Simulation summary

crystal & symmetry & method & result & experimental value \\
\hline
monoclinic sodium metathioantimonite & #15 & r²SCAN & volume 24.4 Å³ per atom & NaSbS2 (P-1): volume 23.95 Å³/atom (diffraction) \\
orthorhombic K$_2$P$_2$S$_6$ & #71 & r2SCAN+rVV10 & density 2.19 g/cm³; energy above competing phases -46 meV/atom; cohesive energy 3.54 eV/atom & - \\